Calculated properties

Stillinger-Weber (force field) predicts that wurtzite ZnS [P63mc] (+1.5% biaxial strain in the (10-10) plane, other dimensions held) has a total energy per atom referenced to zero strain of 4.315 meV atom⁻¹ and a mean in-plane stress σ_∥ (positive = tensile) of 2.230 GPa.

Experiment gives RuSi (P213) a band gap of 0.26 eV (electrical transport). GW (G0W0 from PBEsol) predicts that B20 ruthenium monosilicide (remark: doubtful: the step to a band edge, which was taken from another method's bands, may not hold here) has a computed minimum direct band gap of 0.530 eV.

mBJ gives Ge5Si [P3m1] (+1% biaxial strain in the (0001) plane) a computed energy band gap of 0.74 eV.

DFT (PBE) predicts that tetragonal AsGa2AlN4 [P-4m2] (at 12 GPa) has a volume of 11.8 Å^3/atom.

DFT-LDA gives cubic potassium antimonide [Fm-3m] (at 3 GPa) a lowest q = 0 optical phonon frequency ν_opt (minus sign if imaginary) of 87.51 cm⁻¹.

DFT (PBE) predicts that CsCl-type ZrCu (+1.5% biaxial strain in the (001) plane) has a volume of 17.5 Å^3/atom.

DFT (PBE) gives rhombohedral Hf2CSi [R-3m] (at 4 GPa) a computed energy band gap of 0.00 eV.

DFT (PBEsol) gives ZnSiN2 [P3m1] a hole eff. mass (directional harmonic avg.) of 0.634 m_e.

DFT (PBE) predicts that orthorhombic titanium orthosilicate [Cmmm] (+1.6% biaxial strain in the (001) plane, other dimensions held) has an avg. NN distance r_NN of 1.857 Å, a shortest Ti–X distance (X in the first shell) of 1.934 Å and a distance from Ti to its farthest first-shell neighbor of 2.064 Å.

PET-MAD-S 1.6 (machine-learned potential) predicts that SnSi7C8 [Pm] has a formation energy per atom of -0.13 eV/atom.

DFT (PBEsol) predicts that orthorhombic Pb2SbNbO6 [Amm2] has an effective mass of electrons of 0.59 m_e.

DFT (PBEsol) gives trigonal ordered GaP0.5As0.5 [P3m1] a hole eff. mass (directional harmonic avg.) of 0.155 m_e.